Compound & Symmetry & Case & experiment & Method & Calculated band-gap energy [eV] \\
\hline
beta-V$_{2}$Zn$_{2}$O$_{7}$ & C2/m, #12 & - & - & rSCAN & 2.53 \\
Mo$_{2}$WSi$_{6}$ & C222, #21 & under biaxial strain of -4.5% in the (001) plane & - & DFT-HSE06 & 0.73 \\
Ca$_{2}$SrF$_{6}$ & P$\bar{3}$m1, #164 & under biaxial strain of -3.6% in the (0001) plane & - & DFT-PBEsol & 7.19 \\
cubic PbZrO3 & Pm-3m & started as Pm-3m & - & DFT-PBEsol & 2.34 \\
Cu$_{2}$SSe & P3m1, #156 & - & - & BLYP & 0.00 \\
Ga$_{6}$Ir$_{6}$Mg & P6/mmm, #191 & - & - & DFT-PBEsol & 0.00 \\
NbOBrI & - & two-dimensional structure & - & HSE06@PBE & 1.80 \\
MoMnGe$_{2}$ & P2$_{1}$, #4 & (001)-plane biaxial strain: +2%, cell clamped out of plane & - & DFT (LDA) & 0.00 \\
SbNbO$_{4}$ & Pnna, #52 & - & SbNbO4 (Pna21): band gap 3.1 eV (powder, diffuse reflectance) & DFT-PBE & 2.41 \\
LiKSe$_{2}$ & P6$_{3}$/mmc, #194 & - & - & DFT-PBE & 0.25 \\
tetragonal TaAgO$_{3}$ & - & - & - & HSE06@PBE & 3.62 \\
NaZnBO3 & C2/c & - & - & DFT-r2SCAN & 3.76 \\
half-Heusler NiTiSi & - & - & - & GW (G₀W₀@PBE) & 1.10 \\
NiTiGe & F$\bar{4}$3m, #216 & fixed TiNiSn cell & - & PW91 & 0.56 \\
Al$_{5}$CuPt & Cm, #8 & fixed NiCuAl$_{5}$ cell & - & DFT-r2SCAN & 0.00 \\
Sn$_{2}$SrCaO$_{6}$ & P4/mmm, #123 & - & - & DFT-PBE & 1.64 \\
HgCu$_{2}$SiTe$_{4}$ & Aem2, #39 & - & - & r²SCAN+D3(BJ) & 0.36 \\
orthorhombic CaH$_{2}$ & - & under biaxial strain of -2.4% in the (010) plane & - & PBE+D3(BJ) & 2.86 \\
NbMoCo6 & P-6m2 & -1.2% uniaxial strain along [11-20] & - & DFT-PBE & 0.00 \\
SnGeO4 & P-421m & +3.38% shear strain between [100] and [001] & - & DFT-HSE06 & 2.85 \\
InGa2AlO6 & Cm & +1.5% biaxial strain in the (010) plane, other dimensions held & - & DFT-PBE & 1.75 \\
GeSiO$_{4}$ & Cc, #9 & (001)-plane biaxial strain: +1.6%, cell clamped out of plane & - & DFT-PBEsol & 4.06 \\
SiSn & I-4m2 & at 1.5 GPa & - & DFT-PBE & 0.00 \\
MoTaN$_{2}$ & P4/mmm, #123 & - & - & WC & 0.00 \\